According to revTPSS, MoN2Ti (space group P-3m1, No. 164) has a calculated band gap of 0.0 eV.
At the HSE06 level, cubic indium(III) nitride shows a calculated band gap of 0.3 eV. Experiment gives InN (F-43m) a band gap of 0.61 eV (zincblende, direct).
At the RPBE level, Sr3CaSi8 (space group R32) shows a calculated band gap of 0.0 eV.
At the HSE06@PBE level, cadmium metastannate (space group R32, No. 155) (+2.25% uniaxial strain along [1-100]) shows a calculated band gap of 2.0 eV. Measurements on unstrained CdSnO3 (perovskite) find a band gap of 3.0 eV.
At the mBJ level, ordered PbHf0.5Ti0.5O3 (space group P4/mmm, No. 123) shows a calculated band gap of 2.3 eV.
According to revTPSS, Hf4Al3C6 (space group P63/mmc) has a calculated band gap of 0.0 eV.
According to GW (G₀W₀@PBEsol), HgNa2O2 (space group I4/mmm, No. 139) has a calculated band gap of 3.5 eV.
According to PBEsol+D3(BJ), arsenic(III) iodide (space group R-3, No. 148) (+0.8% uniaxial strain along [1-100]) has a calculated band gap of 2.1 eV. In experiments on unstrained AsI3 (R-3), the band gap is 2.54 eV (single crystal, linear extrapolation to 0 K).
At the revTPSS level, BFN (space group P4/mmm, No. 123) (+3% biaxial strain in the (001) plane) (remark: not the ground state) shows a calculated band gap of 0.0 eV.
At the GGA-PBE level, ordered Sc0.5Al0.5N (space group P-3m1, No. 164) (+5.4% shear strain between [1-100] and [0001]) shows a calculated band gap of 0.2 eV.
At the PBE0 level, ordered Cd0.25Zn0.75Te (space group P3m1, No. 156) (+0.5% uniaxial strain along [0001]) shows a calculated band gap of 2.3 eV.
At the GGA-PBEsol level, CdInO4Sc (space group R3m, No. 160) (at 5 GPa) shows a calculated band gap of 1.3 eV.
At the HSE06+D3(BJ)-ATM level, rhombohedral Ba2BiO6Ta shows a calculated band gap of 3.6 eV. When Ba2BiO6Ta (R-3) is measured, the band gap is 3.2 eV (film, 40 nm, optical absorption).
At the HSE06@PBE level, InLiSeTe (space group I212121, No. 24) (+1.5% biaxial strain in the (001) plane, other dimensions held) shows a calculated band gap of 2.1 eV.
According to HSE06@PBE, cadmium(II) sulfide (space group P63mc, No. 186) has a calculated band gap of 1.9 eV. When CdS (F-43m) is measured, the band gap is 2.5 eV.
According to HSE06@PBE, GaInO3 (space group C2/m, No. 12) (at 4 GPa) has a calculated band gap of 3.2 eV. Experiment gives GaInO3 (β-Ga2O3 type, C2/m) at ambient pressure a band gap of 3.3 eV (approximate).
At the r²SCAN+rVV10 level, ordered TaW0.5Mo0.5Se4 (space group P3m1, No. 156) (-3% biaxial strain in the (0001) plane) shows a calculated band gap of 0.0 eV.
At the GGA-PBEsol level, YScInN3 (space group I4mm) (-1% biaxial strain in the (100) plane) shows a calculated band gap of 0.5 eV.
At the revTPSS level, B2 CoAl (space group Pm-3m) (at 10 GPa) shows a calculated band gap of 0.0 eV. Experiment gives CoAl (Pm-3m) at ambient pressure a band gap of 0 eV (metallic, no gap).
According to PBEsol0, CdPbTe2 (space group P3m1, No. 156) (remark: doubtful: the step to a band edge, which was taken from another method's bands, may not hold here) has a calculated band gap of 1.5 eV.
At the PBE0 level, GaN2Y (space group P3m1, No. 156) shows a calculated band gap of 2.5 eV.
According to HSE06, ordered AlP0.75As0.25 (space group Cm, No. 8) (on the lattice of Ga4P3As) has a calculated band gap of 2.2 eV.
At the HSE06@PBE level, AuInO6Zr2 (space group Pmm2, No. 25) shows a calculated band gap of 2.0 eV.
According to HSE03, zirconium monocarbide (space group P-6m2, No. 187) has a calculated band gap of 0.0 eV.